First-principles data

Within PET-OMAD-S (machine-learned potential), orthorhombic Cu2S2SeSi [Imm2, orthorhombic] (remark: without LO-TO splitting) is found to have a highest zone-center phonon of 525 cm-1. cubic IrNbO6Sr2 [Fm-3m, cubic] was studied in SevenNet-l3i5 (machine-learned potential) (remark: without LO-TO splitting), where its highest zone-center phonon equals 785 cm-1. orthorhombic Al3NbO7 [Pnma, orthorhombic] was studied in MACE-MPA-0 (machine-learned potential) (remark: without LO-TO splitting), where its highest zone-center phonon equals 1018 cm-1. Within PET-MAD-S 1.6 (machine-learned potential), hexagonal GaZn2Zr [P63/mmc, hexagonal] (remark: without LO-TO splitting) is found to have a highest zone-center phonon of 221 cm-1. Within PBEsol, monoclinic Al2InN4Y [C2/m, monoclinic] (remark: without LO-TO splitting) is found to have a highest zone-center phonon of 637 cm-1. orthorhombic FeHfNiSi2 [Cccm, orthorhombic] was studied in SevenNet-l3i5 (machine-learned potential) (remark: without LO-TO splitting), where its highest zone-center phonon equals 486 cm-1. triclinic Br4C4S3 [P-1, triclinic] was studied in rVV10 (remark: without LO-TO splitting), where its highest zone-center phonon equals 1360 cm-1. Within PET-OMat-S (machine-learned potential), orthorhombic Ge2Hf2Pd4Si2Zr [Immm, orthorhombic] (remark: without LO-TO splitting) is found to have a highest zone-center phonon of 358 cm-1. Within MACE-MPA-0 (machine-learned potential), trigonal Co3Mn2Zn [P-3m1, trigonal] (remark: without LO-TO splitting) is found to have a highest zone-center phonon of 253 cm-1. trigonal ordered In0.5Ga0.25Al0.25Sb [P3m1, trigonal] was studied in PET-OMAD-S (machine-learned potential) (remark: without LO-TO splitting), where its highest zone-center phonon equals 300 cm-1. Within PBEsol, trigonal CCl2N2Sr2 [P-3m1, trigonal] (remark: without LO-TO splitting) is found to have a highest zone-center phonon of 2104 cm-1. Within PET-OMat-S (machine-learned potential), monoclinic CFe2Ge2ScY [Cm, monoclinic] (remark: without LO-TO splitting) is found to have a highest zone-center phonon of 910 cm-1. Within SevenNet-0 (machine-learned potential), monoclinic Cd5MgSe3Te3 [Pm, monoclinic] (remark: without LO-TO splitting) is found to have a highest zone-center phonon of 232 cm-1. Within r2SCAN, tetragonal O2Si [I41/amd, tetragonal] (remark: without LO-TO splitting) is found to have a highest zone-center phonon of 1259 cm-1. Experimentally, O2Si (rutile (stishovite), P42/mnm) has a highest zone-centre phonon of 967 cm⁻¹ (Raman scattering). triclinic CH3N3O2S [P-1, triclinic] was studied in PET-MAD-S 1.6+D3(BJ) (machine-learned potential) (remark: without LO-TO splitting), where its highest zone-center phonon equals 3163 cm-1. Within SevenNet-l3i5 (machine-learned potential), Pb2SnCdTe4 [C2/m] (remark: without LO-TO splitting) is found to have a highest zone-center phonon of 114 cm-1. Within WC, hexagonal ordered Si0.5Sn0.5 [P63mc, hexagonal] (+1% (0001) biaxial strain) (remark: without LO-TO splitting) is found to have a highest zone-center phonon of 342 cm-1. Within PBEsol, InAlS3 [P63/mmc] (remark: without LO-TO splitting) is found to have a highest zone-center phonon of 450 cm-1. hexagonal Ag3Pt2Y3 [P-62m, hexagonal] was studied in SevenNet-0 (machine-learned potential) (remark: without LO-TO splitting), where its highest zone-center phonon equals 162 cm-1. Within r2SCAN, tetragonal Ba2O4V [I4/mmm, tetragonal] (remark: without LO-TO splitting) is found to have a highest zone-center phonon of 558 cm-1. Within PBEsol, orthorhombic Mg3Se2Te [Immm, orthorhombic] (remark: without LO-TO splitting) is found to have a highest zone-center phonon of 258 cm-1. Within r2SCAN, hexagonal Al2CuInO4 [P-6m2, hexagonal] (-2.25% uniaxial deformation along [11-20], cell otherwise fixed) (remark: without LO-TO splitting) is found to have a highest zone-center phonon of 829 cm-1. Within SevenNet-l3i5 (machine-learned potential), hexagonal C9Mg9SeTe2 [P-62m, hexagonal] (remark: without LO-TO splitting) is found to have a highest zone-center phonon of 1883 cm-1. monoclinic ordered CaAl1.5Ga2.5 [P2, monoclinic] was studied in PET-OMAD-S (machine-learned potential) (remark: without LO-TO splitting), where its highest zone-center phonon equals 372 cm-1. Within PET-MAD-S 1.6 (machine-learned potential), InGa2AlSb4 [P-42m] (remark: without LO-TO splitting) is found to have a highest zone-center phonon of 302 cm-1. tetragonal CoMn2Pd9 [P4/mmm, tetragonal] was studied in PET-OMat-S (machine-learned potential) (remark: without LO-TO splitting), where its highest zone-center phonon equals 210 cm-1. Within r2SCAN+D3(BJ), rhombohedral COSe [R3m, rhombohedral] (+4.5% equibiaxial strain in (10-10), other strain components zero) (remark: without LO-TO splitting) is found to have a highest zone-center phonon of 2015 cm-1. Within PBEsol, hexagonal Ni3Ti4 [P6/mmm, hexagonal] (remark: without LO-TO splitting) is found to have a highest zone-center phonon of 371 cm-1. trigonal Ge2S3Sn [P-3m1, trigonal] was studied in PBEsol (remark: without LO-TO splitting), where its highest zone-center phonon equals 248 cm-1. NbRu4Al3 [P4/mmm] was studied in HISS (remark: without LO-TO splitting), where its highest zone-center phonon equals 387 cm-1. Within MACE-MPA-0 (machine-learned potential), rhombohedral CdGa3Ni4 [R-3m, rhombohedral] (remark: without LO-TO splitting) is found to have a highest zone-center phonon of 231 cm-1. Within r2SCAN+D3(BJ), rhombohedral C4F6 [R-3m, rhombohedral] (+2% (0001) biaxial strain) (remark: without LO-TO splitting) is found to have a highest zone-center phonon of 2386 cm-1.